Calculated properties

scheelite NbLaO4, -1.5% [001] uniaxial strain by GW (G₀W₀@HSE06) => calculated smallest direct gap 6.474 eV [experiment: NbLaO4 (C2/c): optical gap = 4.35 eV (from a fit that allows for excitons, at an unstated temperature, by diffuse reflectance, on a powder)]
1T-SiTe2, ε = +2% along [11-20], all other strain components zero by BEEF-vdW => lowest optical phonon at the zone centre (negative if imaginary) 74.04 cm⁻¹
Pd3Co (P4/mmm), biaxially strained by +2% in the (001) plane by DFT-r2SCAN => net moment 0.77 μB per atom [experiment: unstrained Pd3Co (phase not stated): saturation moment per atom = 0.85 μB (extrapolated to 0 K and infinite field, magnetic induction)]
Au4ScZr3 (I4mm) by DFT-r2SCAN => volume 19.9 Å³ per atom
MnPt (P4/mmm), biaxially strained by +0.75% in the (110) plane by SCAN => net moment 0.00 μB per atom
Ag2RuZr (I4/mmm) by DFT-PBEsol => lowest optical phonon at the zone centre (negative if imaginary) 122.4 cm⁻¹, resistivity from phonons at 300 K (in the basal plane) 25.30 μΩ cm, resistivity from phonons at 300 K (along c) 12.59 μΩ cm, electron-phonon coupling constant λ 0.180, electrons' mean free path at 300 K 12.82 nm
PbSrS2 (R-3m) by DFT-r2SCAN => lowest optical phonon at the zone centre (negative if imaginary) 52.73 cm⁻¹, mean lattice thermal conductivity at 300 K 1.765 W/(m K), lattice thermal conductivity across the c axis at 300 K 1.809 W/(m K), lattice thermal conductivity along the c axis at 300 K 1.676 W/(m K), mean lattice thermal conductivity at 300 K with a single isotope of each element 1.768 W/(m K)
Al3NiRu2 (P4/mmm) by DFT-HSE06 => lowest optical phonon at the zone centre (negative if imaginary) 122.2 cm⁻¹
D019 SnNi3 by DFT-HSE06 => volume 12.5 Å³ per atom [experiment: volume = 12.89 Å³/atom (diffraction)]
Y2SeS2 (C2/c) by PET-OMat-S (machine-learned potential) => transverse speed of sound in a polycrystal 2.755 km/s, elastic Debye temperature 302.4 K
ordered Mg0.75Zn0.25O (C2/m), biaxially strained by +0.8% in the (010) plane by SCAN0 => calculated smallest direct gap 6.696 eV
Sc2SiGeS6 (R3) by optPBE-vdW => volume 22.3 Å³ per atom
IrPTe (Pmn21) by DFT-r2SCAN => energy of formation -0.55 eV per atom
Ca2YCu3 (P4/mmm) by PET-MAD-S 1.6 (machine-learned potential) => volume 21.6 Å³ per atom
K2FrH3 (P-3m1) by PET-MAD-S 1.6 (machine-learned potential) => volume 26.7 Å³ per atom
Li2SrCaSb2 (P-3m1) by GW (G₀W₀@PBEsol) => calculated band gap 1.28 eV